DFT results

1. Pd3 Ti2 (space group Cmcm): DFT-PBEsol lattice parameter along the a axis 14.09 Å, unit cell dimension b 4.687 Å, lattice parameter c 4.561 Å, D_calc 9.148 g/cm^3, mean nearest-neighbour distance 2.611 Å, shortest interatomic distance 2.590 Å [expt.: a = 14.33, b = 4.64, c = 4.61 Å (diffraction, on the paper's own axes)]
2. ScHf3Al8 (space group Cm): DFT-r2SCAN lattice parameter along the a axis 9.131 Å, unit cell dimension b 15.82 Å, lattice parameter c 9.136 Å
3. Cd1 Hg5 Se1 Te5 (space group P1): DFT-PBEsol lattice parameter along the a axis 4.560 Å, unit cell dimension b 7.888 Å, lattice parameter c 12.05 Å
4. C2 Ga1 Mn4 Zn1 (space group P-6m2): DFT-r2SCAN lattice parameter along the a axis 2.871 Å, lattice parameter c 12.64 Å
5. rutile ruthenium oxide, point defect Br_{O}, 1 in every 16 substituted: DFT-r2SCAN lattice parameter along the a axis 4.589 Å, lattice parameter c 3.143 Å, ⟨dNN⟩ (dopant site, 3-fold coordination) 2.298 Å, relative change in volume per atom 5.690 %
6. Hf2Ir2Co2InGa (space group P-4m2), Tl substituting for In, 1 in 4: DFT-r2SCAN lattice parameter along the a axis 4.444 Å, lattice parameter c 6.326 Å, ⟨dNN⟩ (dopant site, 8-fold coordination) 2.789 Å, relative change in volume per atom 0.353 %
7. Pt2PdB (space group Cmcm): DFT-r2SCAN lattice parameter along the a axis 3.369 Å, unit cell dimension b 11.59 Å, lattice parameter c 5.478 Å, D_calc 15.75 g/cm^3, mean nearest-neighbour distance 2.230 Å, shortest interatomic distance 2.220 Å
8. ordered ZnSn0.5Ge0.5N2 (space group I-4), point defect Sb_{Ge}, 1 in every 5 substituted: DFT-r2SCAN lattice parameter along the a axis 4.680 Å, lattice parameter c 9.278 Å, ⟨dNN⟩ (dopant site, 4-fold coordination) 2.021 Å, relative change in volume per atom 2.334 %
9. double perovskite barium zinc tungstate, point defect Mo_{W}, 1 in every 4 substituted: DFT-r2SCAN lattice parameter along the a axis 8.132 Å, ⟨dNN⟩ (dopant site, 6-fold coordination) 1.929 Å, relative change in volume per atom -0.177 %
10. C1 P1 Sc3 (space group Cmcm), point defect S_{C}, 1 in every 6 substituted: DFT-r2SCAN lattice parameter along the a axis 3.560 Å, unit cell dimension b 11.13 Å, lattice parameter c 8.587 Å, ⟨dNN⟩ (dopant site, 6-fold coordination) 2.486 Å, relative change in volume per atom 2.231 %
11. YCuSe2 (space group P21/c): DFT-r2SCAN lattice parameter along the a axis 6.623 Å, unit cell dimension b 7.290 Å, lattice parameter c 7.053 Å
12. Cu1 Ir4 La2 P3 (space group P-4m2), point defect Sb_{P} (5-fold site), 1 in every 9 substituted: DFT-r2SCAN lattice parameter along the a axis 4.180 Å, lattice parameter c 9.956 Å, ⟨dNN⟩ (dopant site, 5-fold coordination) 2.642 Å, relative change in volume per atom 2.495 %
13. ZrO2 (space group Pca21), Hf substituting for Zr, 1 in 8: DFT-r2SCAN lattice parameter along the a axis 5.279 Å, unit cell dimension b 5.068 Å, lattice parameter c 5.092 Å, ⟨dNN⟩ (dopant site, 7-fold coordination) 2.145 Å, relative change in volume per atom -0.469 %
14. Ba2 In3 Sn1 Zn4 (space group P-4m2): DFT-r2SCAN lattice parameter along the a axis 4.713 Å, lattice parameter c 11.48 Å
15. Mo2 Ta1 Ti1 (space group P4/mmm): DFT-r2SCAN lattice parameter along the a axis 4.509 Å, lattice parameter c 3.189 Å
16. wolframite-type ScNbO4 (space group P2/c), Pb substituting for Nb, 1 in 4: DFT-r2SCAN lattice parameter along the a axis 4.857 Å, unit cell dimension b 5.735 Å, lattice parameter c 5.167 Å, ⟨dNN⟩ (dopant site, 6-fold coordination) 2.164 Å, relative change in volume per atom 3.075 %